In<sub>2</sub>BAs<sub>3</sub> (P3m1), [0001] axis strained uniaxially by +1%
functional: GGA-PBEsol
DOS within ~0.2 eV of E<sub>F</sub>: 0.070 states/eV per atom
ΔE vs. the undeformed cell: 0.879 meV/atom
tension-positive uniaxial stress: 1.327 GPa

Zr4H5 (P-42m)
functional: GGA-PBE
ΔE<sub>f</sub>: -0.48 eV per atom

In<sub>4</sub>O<sub>4</sub>SSe (Pmmm), under biaxial strain of +2% in the (001) plane
functional: GGA-PBEsol
lattice parameter a: 3.675 Å
b lattice parameter: 4.182 Å
c lattice constant: 11.58 Å
mass density: 5.918 g/cm3
average nearest-neighbour interatomic distance: 2.284 Å
distance from indium to the closest atom in its first coordination shell: 2.188 Å

W<sub>3</sub>MoO<sub>12</sub> (P4)
functional: HSE06@PBE
theoretical minimum vertical band gap: 2.355 eV

Zr<sub>2</sub>WHfSi<sub>4</sub> (Pm)
functional: PET-OMat-S (machine-learned potential)
average volume per atom: 16.6 Å³ per atom

InGaTe<sub>3</sub> (C2/m)
functional: r2SCAN meta-GGA
remark: doubtful
DOS within ~0.2 eV of E<sub>F</sub>: 0.124 states/eV per atom

SeO<sub>2</sub> (P4<sub>3</sub>2<sub>1</sub>2)
functional: HSE06@PBE
theoretical band gap: 3.65 eV

zinc-blende BP (F-43m), +0.75% biaxial strain in the (001) plane
functional: GGA-PBEsol
average volume per atom: 11.9 Å³ per atom
observed: unstrained BP (F-43m): volume = 11.68 Å³/atom (diffraction)